DFT results

According to PBEsol, A15 V3Ge (+2.4% uniaxial strain along [110]) has a cell volume per atom of 13 A^3/atom. In the lab, unstrained V3Ge (Pm-3n) shows a volume of 13.69 Å³/atom (diffraction). At the LAK level, NaKTl2Br4 in Cmmm shows a cell volume per atom of 36 A^3/atom. According to HSE06+D3, SiBiS3 in P-31m has a cell volume per atom of 25 A^3/atom. According to PBEsol, In7AsSb6 in R3m has a cell volume per atom of 34 A^3/atom. According to PET-MAD-S 1.6 (machine-learned potential), BaGeO3 (barium germanate) in R-3 has a cell volume per atom of 14 A^3/atom. At the r²SCAN level, HfNi2As2 in P-3m1 shows a cell volume per atom of 16 A^3/atom. According to r²SCAN, TaCuGe2 in P4/nmm has a cell volume per atom of 15 A^3/atom. At the PBEsol level, Be3ZnSe4 in P-43m shows a cell volume per atom of 18 A^3/atom. According to BLYP, Hf5BN4 in I4/m (at 1.5 GPa) has a cell volume per atom of 13 A^3/atom. At the PBEsol level, HgZnSeS in Cc (-1.2% uniaxial strain along [010]) shows a cell volume per atom of 23 A^3/atom. According to r²SCAN, InAlPAs in Pmm2 has a cell volume per atom of 24 A^3/atom. According to SCAN+rVV10, PtSnTe3S in P3m1 (+0.5% uniaxial strain along [11-20]) has a cell volume per atom of 25 A^3/atom. At the r²SCAN+rVV10 level, ScCoFeGe2 in I-4m2 shows a cell volume per atom of 15 A^3/atom. According to HSE06, Cu3AgIn in Cm (at 20 GPa) has a cell volume per atom of 13 A^3/atom. At the WC level, VNb in Cmmm shows a cell volume per atom of 15 A^3/atom. At the MS-PBEl level, ordered AlP0.25As0.75 in R3m shows a cell volume per atom of 23 A^3/atom. At the OFR2 level, CsKPbF6 in P3m1 (-3% biaxial strain in the (0001) plane) shows a cell volume per atom of 17 A^3/atom. According to AM05, Au3Sn2In in P-6m2 (remark: doubtful: it relaxed to a cell whose proportions differ from the given one's by over 8%) has a cell volume per atom of 21 A^3/atom. According to PET-OMat-S+D3(BJ) (machine-learned potential), CaCl2 (calcium chloride) in P-3m1 has a cell volume per atom of 27 A^3/atom. As measured, CaCl2 (Pnnm) has a volume of 28.09 Å³/atom (diffraction). According to PET-OMat-S (machine-learned potential), FeNiF6 in R-3 has a cell volume per atom of 12 A^3/atom. According to r²SCAN+D3(BJ), C6N4 (tetracyanoethylene) in P21/c has a cell volume per atom of 15 A^3/atom. At the PBEsol level, B20 PtAl in P213 (+3.6% uniaxial strain along [111]) shows a cell volume per atom of 15 A^3/atom. At the PET-OMAD-S (machine-learned potential) level, alpha-AgGaO2 in R-3m (+1% uniaxial strain along [11-20]) shows a cell volume per atom of 12 A^3/atom. As measured, unstrained AgGaO2 (Pna21) has a volume of 13.59 Å³/atom (293 K, diffraction). According to r²SCAN, TaWCN in Pm has a cell volume per atom of 11 A^3/atom. According to PBEsol, La3LuO6 in P3m1 (+3.6% uniaxial strain along [0001]) has a cell volume per atom of 15 A^3/atom. According to PET-MAD-S 1.6+D3(BJ) (machine-learned potential), AsSeCl in P3m1 (at 3 GPa) has a cell volume per atom of 22 A^3/atom. At the r²SCAN+rVV10 level, HfSiSe (hafnium silicon selenide) in P4/nmm shows a cell volume per atom of 18 A^3/atom. Experimentally, it has a volume of 18.27 Å³/atom (diffraction). According to WC, CdPtH6 in R-3 has a cell volume per atom of 9 A^3/atom. At the PBEsol level, HfIrAgSn in I-4m2 shows a cell volume per atom of 18 A^3/atom. At the GFN1-xTB (tight binding) level, GaAl2P2As in P3m1 (+1.5% biaxial strain in the (0001) plane) shows a cell volume per atom of 22 A^3/atom. According to SG4, Al2Ga2N2PAs in Fmm2 has a cell volume per atom of 15 A^3/atom. According to PBEsol, CaMgSe2 in P-4m2 has a cell volume per atom of 30 A^3/atom.